{"formula": "wurtzite ZnO", "sg": "P63mc", "xc": "PET-OMAD-S (machine-learned potential)", "mean atomic volume [Å³/atom]": 12, "experiment": "volume 11.80 Å³/atom (diffraction)"}
{"formula": "(11-20) NbSi3C4 surface", "sg": "R3m", "case": "slab thickness = 7.8 Å", "xc": "r2SCAN+rVV10", "calculated bandgap [eV]": 0.0}
{"formula": "θ-TaN", "sg": "P-6m2", "case": "(11-20) surface, 10.2 Å film", "xc": "PBEsol", "surface formation energy [J/m2]": 3.5}
{"formula": "NaLiCl2", "sg": "P4/mmm", "case": "(110) surface, 10.7 Å film", "xc": "PBEsol", "surface formation energy [J/m2]": 0.1}
{"formula": "InAl5N6", "sg": "Cm", "case": "neutral N vacancy defect (Vac_N) (site 6 of 6), periodic cell with 36 atoms", "xc": "PBEsol", "remark": "doubtful: the moment doesn't fit the electron count, so bands are partly filled on this k-mesh", "total spin moment per cell [μ_B]": 0.627, "highest spin magnetic moment among all atomic sites [μ_B]": 0.047}
{"formula": "NaSbO2", "sg": "C2/c", "xc": "MACE-MPA-0 (machine-learned potential)", "B_0 [GPa]": 37}
{"formula": "Al3AsPSb", "sg": "C2221", "xc": "PBEsol", "mean atomic volume [Å³/atom]": 24}
{"formula": "CdSnS2", "sg": "R3m", "case": "nanosheet, 2 ML", "xc": "PET-OMat-S+D3(BJ) (machine-learned potential)", "cleavage energy E_cl [J/m2]": 0.3}
{"formula": "(100) ZrHfO4 surface", "sg": "I-4m2", "case": "slab thickness = 4.0 Å", "xc": "PBE", "ionization potential [eV]": 7.3}
{"formula": "TiCuAl4", "sg": "Amm2", "case": "(010) surface, 5.9 Å film", "xc": "EAM (force field)", "surface formation energy [J/m2]": 1.1}
{"formula": "Ge5SiC2", "sg": "R3m", "case": "Al substituting for Si, 1 in 4", "xc": "PBEsol", "density of states within about 0.4 eV of the Fermi energy [states/eV per atom]": 0.162}
{"formula": "PdNiGeSi", "sg": "Pmn21", "xc": "PBE", "mean atomic volume [Å³/atom]": 14}